Compound  Space group  System  measured  Method  Remark  Result
ZrCaO3  R3c  -  ZrCaO3 (Pnma): bulk modulus = 154 GPa  SevenNet-0+D3(BJ) (machine-learned potential)  -  B0 146 GPa
AlMnCo2  P4/mmm  -  AlMnCo2 (L2_1 Heusler, Fm-3m): saturation moment per atom = 1.01 μB  DFT-HSE06  -  total magnetic moment per atom 1.6 Bohr magnetons per atom
Cu3V  Fm-3m  -  -  optPBE-vdW  without LO-TO splitting  highest-frequency Γ mode without LO–TO splitting 245 cm-1
InIr2Ge  P4/mmm  -  -  DFT-PBEsol  -  Debye temperature from elastic constants 251.8 K
MoW2Nb2C5  P3m1  -  -  DFT-r2SCAN  -  density of states within about 0.2 eV of the Fermi energy 0.407 states/eV per atom
VNi2PO7  Cm  -  -  DFT-r2SCAN  -  V/N 11 Å^3/atom
Ru2Nb  I4/mmm  in the MoRu2 lattice  -  DFT-HSE06  -  density of states within about 0.2 eV of the Fermi energy 0.581 states/eV per atom; average Fermi velocity 5.282 10⁵ m/s
AlGaBAs3  P3m1  -  -  DFT-r2SCAN  -  V/N 20 Å^3/atom
TaFeF6  Fm-3m  -1% strain applied along the [001] axis  -  DFT-r2SCAN  -  density of states within about 0.2 eV of the Fermi energy 0.401 states/eV per atom; spin polarization ratio near the Fermi energy -100 %; largest single-site spin moment (m_max) 3.418 μ_B; E(ε) − E(0) -18.43 meV atom⁻¹; uniaxial tensile stress (negative in compression) -0.777 GPa
AlZn2AgO4  I-42m  -  -  DFT-r2SCAN  doubtful  static k value 9
CuRhHfSi2  I-4m2  -  -  DFT-r2SCAN  -  lowest zone-center optical phonon frequency (negative if imaginary) 99.16 cm-1
Al2GeSe  I-42d  +1% equibiaxial strain in (001)  -  DFT-r2SCAN  -  a 5.781 Å; unit cell dimension c 11.47 Å; ρ 3.562 g/cc; mean nearest-neighbour distance 2.467 Å; shortest Se–neighbor distance in the first coordination shell 2.560 Å; maximum first-shell bond length around selenium 2.560 Å
Zr2Lu3YP6  Amm2  -1.5% equibiaxial strain in (010)  -  DFT-r2SCAN  -  calculated band gap 0.0 eV
ZnCaLi2Rb2Se4  C222  -  -  SCAN+rVV10  -  ΔEf -1.4 eV/atom
Al3PdTi2  R-3m  -  -  MACE-MPA-0 (machine-learned potential)  -  arithmetic mean of the Voigt and Reuss shear moduli 70.28 GPa; Hill-averaged Young's modulus 178.3 GPa; stiffness matrix element C11 214.9 GPa; stiffness matrix element C12 69.84 GPa; stiffness matrix element C13 91.76 GPa; stiffness matrix element C33 222.2 GPa
Zn3MgGe4O12  C2  -  -  DFT (LDA)  doubtful: it includes the strain energy of another functional's geometry  energy relative to the composition-weighted average of MgGeO3 and ZnGeO3 in their C2/c forms -1.043 meV atom⁻¹
Zn2AuGe  P6_3/mmc  -  -  r²SCAN+rVV10  -  density of states within about 0.2 eV of the Fermi energy 0.375 states/eV per atom
CuAlSn2O6  R3  -  -  SevenNet-0 (machine-learned potential)  -  stiffness matrix element C44 53.26 GPa; Poisson's ratio (Hill) 0.312; isotropic aggregate VP 6.063 km/s; S-wave velocity of the polycrystalline material 3.168 km/s; Debye temperature from elastic constants 469.9 K
AlGaScN3  I4mm  under 10 GPa pressure  -  DFT-r2SCAN  -  V/N 9 Å^3/atom
V2PbO6  P-31m  -  -  SOGGA  -  V/N 12 Å^3/atom
Al2Ga2InSb5  I-4m2  -  -  DFT-HSE06  without LO-TO splitting  highest-frequency Γ mode without LO–TO splitting 336 cm-1
ordered Zn0.5Cd0.5Se  P3m1  1/1 SL  Zn0.5Cd0.5Se (alloy, F-43m): band gap = 2.1 eV (experimental value quoted from Adachi's 2009 compilation)  DFT-HSE06  -  calculated band gap 1.8 eV
Ag2PdLiZr8  I4/mmm  sheared by +4.5% between the [100] and [001] axes  -  HSE12  -  calculated band gap 0.0 eV
Al2In2AsSb3  P3m1  -  -  vdW-DF3-opt1  -  ΔEf -0.2 eV/atom